DFT (LDA) predicts that Ca₃Al₂S₆ [No. 146] has a calculated Eg^dir of 2.312 eV.
r²SCAN+D3(BJ) predicts that Sc₃VO₄Cl₄ [No. 42] has a wavenumber of the lowest-lying optical phonon at the Brillouin zone centre (negative if imaginary) of 79.09 cm^-1.
DFT (r2SCAN) gives PbB₂Se₃S [No. 5] an E_f of -0.37 eV atom⁻¹.
DFT (PBEsol) predicts that Sc2AlInO6 [P21/c] has an E_f of -2.91 eV atom⁻¹.
Measurements on unstrained ZrO2 (P21/c) find a volume of 11.73 Å³/atom (298 K, diffraction). DFT (r2SCAN) predicts that m-ZrO₂ (uniaxially strained by -2.4% along [010]) has a volume per atom of 11.8 Å3/atom.
MACE-MPA-0 (machine-learned potential) predicts that CdBe3S3Se [Pmm2] (-3% uniaxial strain along [100]) (remark: without LO-TO splitting) has an ω_max(Γ) of 586 cm^-1.
r²SCAN+D4 gives In2Al2PAs3 [P-4m2] (+2% biaxial strain in the (110) plane) a calculated band-gap energy of 1.19 eV.
r²SCAN+rVV10 gives Cs₂CuAuO₄ [No. 38] a calculated Eg^dir of 1.365 eV.
DFT (PBEsol) gives InGaAlBAs3N [P1] an avg. NN distance (N) of 1.517 Å.
DFT (LDA) gives Mg2Ga3AlO8 [R3m] (-2.25% biaxial strain in the (0001) plane) a calculated Eg^dir of 3.252 eV.
Experimentally, unstrained VPt3 (I4/mmm) has a saturation moment per atom of 0.025 μB (4.2 K, high-field magnetization to 150 kOe). hybrid DFT (HSE06) gives D022 VPt₃ ((100) plane strained biaxially by +3%, remaining dimensions unchanged) a magnetic moment of 0.34 Bohr magnetons per atom.
hybrid DFT (HSE06) gives Mg₂ZnIn [No. 65] (remark: doubtful) a D(E) averaged from about 0.2 eV below to about 0.2 eV above EF of 0.271 states/eV per atom.
PBEsol+D3(BJ) predicts that CdBe₃SeTe₃ [No. 38] has a hole eff. mass (directional harmonic avg.) of 0.289 m_0, a G_Hill of 30.33 GPa, a Young's modulus (Voigt–Reuss–Hill average) of 78.27 GPa, a Poisson's ratio (Voigt–Reuss–Hill average) of 0.290 and a longitudinal acoustic velocity (polycrystalline average) of 4.316 km s⁻¹.
PET-MAD-S 1.6 (machine-learned potential) gives CaNbP [No. 129] (remark: without LO-TO splitting) an ω_max(Γ) of 315 cm^-1.
In experiments on unstrained LiF (Fm-3m), the band gap is 13.7 eV (single crystal, direct). v2-sregTM predicts that LiF [No. 225] ((110) plane strained biaxially by +1.6%, remaining dimensions unchanged) has a calculated band-gap energy of 9.03 eV.
hybrid DFT (HSE06) predicts that NbRhNi₂ [No. 123] has a calculated band-gap energy of 0.00 eV.
PET-OMat-S (machine-learned potential) predicts that LiYAuTl [F-43m] has an E_f of -0.53 eV atom⁻¹.
DFT (r2SCAN) predicts that TiTaCu4 [Immm] has a calculated band-gap energy of 0.00 eV.
ωB97X predicts that Al₂CTe [No. 122] has a calculated band-gap energy of 5.74 eV.
hybrid DFT (HSE06) predicts that CuGa₃P₂S₂ [No. 115] has a wavenumber of the lowest-lying optical phonon at the Brillouin zone centre (negative if imaginary) of 74.93 cm^-1.
DFT (r2SCAN) predicts that MgVPd₂ [No. 123] (remark: doubtful) has a ⟨vF⟩ of 3.608 10⁵ m/s.
hybrid DFT (HSE06) gives Sr₂Bi₂O₇ [No. 74] (under biaxial strain of -1% in the (010) plane) (remark: without LO-TO splitting) an ω_max(Γ) of 728 cm^-1.
Measurements on unstrained InS (orthorhombic, Pnnm) find a band gap of 1.9 eV. RS-DDH gives InS [No. 58] (under biaxial strain of -0.5% in the (100) plane) a calculated band-gap energy of 2.24 eV.
DFT (PBEsol) gives NbOsBi [No. 216] (remark: without LO-TO splitting) an ω_max(Γ) of 179 cm^-1.
HSEsol+SOC gives PtPdGeSi [Pmn21] a D(E) averaged from about 0.2 eV below to about 0.2 eV above EF of 0.228 states/eV per atom.
Measurements on ScCuS2 (P3m1) find a smallest direct gap of 2.3 eV (optical absorption). HISS+SOC predicts that ScCuS2 [R-3m] has a calculated Eg^dir of 3.750 eV.
DFT (PBEsol) predicts that YScAl₂N₄ [No. 160] has an E_f of -1.50 eV atom⁻¹.
hybrid DFT (HSE06) predicts that Ca2La2AlGa3Si4 [Cm] has a volume per atom of 22.2 Å3/atom.
SCAN0 gives RbLiZnO2 [I-4m2] a calculated band-gap energy of 4.96 eV.
rVV10 gives InGeS3 [P-31m] a conduction-band effective mass of 0.15 m_0.
DFT (r2SCAN) gives SnSi₆C [No. 6] an avg. NN distance (Si) of 2.148 Å.
DFT (PBEsol) gives La₂PdCu₃ [No. 25] a compression modulus of 81 GPa.